Simulation summary

crystal	symmetry	case	measured	theory	remark	result
Mg5HfAu6(1 0 0) surface	C2/m	13.9 Å thick film	-	HSE06 hybrid DFT	-	electronic density of states near the Fermi level (within about 0.2 eV) 0.310 states/eV per atom
TaNbCo3Cu	R3m	titanium incorporated on the tantalum sublattice, 1 out of 4	-	r2SCAN meta-GGA	-	lattice parameter a 4.786 Å; lattice parameter c 11.42 Å; ⟨d_NN⟩ (dopant site, 16-fold coordination) 2.809 Å; relative change in volume per atom -0.395 %
AlMo6	C2/m	-	-	MACE-MPA-0 (machine-learned potential)	-	volume per atom 15.5 A^3/atom
Ti3GaO	Cmcm	-	-	GGA-PBEsol	-	lowest zone-center optical phonon frequency (negative if imaginary) 131.9 cm^-1
ordered SrPd2Ge1.5Si0.5	P-4m2	gold incorporated on the palladium sublattice (site 3 of 3), 1 out of 16	-	vdW-DF2	doubtful: it includes the strain energy of another functional's geometry	substitution energy E_sub 0.49 eV
CdZnSnSe4	I-4	-	-	HSE06 hybrid DFT	-	lattice parameter a 5.856 Å; lattice parameter c 11.34 Å
NaCdVO4	Cmcm	phosphorus incorporated on the oxygen sublattice (2-fold site), 1 out of 16	-	r2SCAN+rVV10	doubtful: it includes the strain energy of another functional's geometry	substitution energy E_sub 5.47 eV
Y5NiPb3	P6_3/mcm	neutral missing nickel atom, supercell of 36 atoms	-	GGA-PBEsol	-	electronic density of states near the Fermi level (within about 0.4 eV) 0.747 states/eV per atom
ordered Zr1.5Ti0.5MoN3	C2/m	-	-	GGA-PBEsol	without LO-TO splitting	highest Γ-point phonon frequency 587 cm^-1
ScTiNi(10-10) surface	P-62m	3.6 Å thick film	-	PBEsol+SOC	-	total magnetic moment per atom 0.26 μB/atom
In2HfSe3	P2_1/m	nanosheet, layer count 1	-	rVV10	-	enthalpy of formation -0.72 eV per atom
CsAgPSe3	P2_1/c	antimony incorporated on the phosphorus sublattice, 1 out of 4	undoped CsAgPSe3 (P21/c): band gap = 2.55 eV (powder, 295 K, diffuse reflectance)	AK13	-	computed largest energy gap near the Fermi level 1.752 eV; computed HOMO-LUMO energy gap ΔE_HL 1.752 eV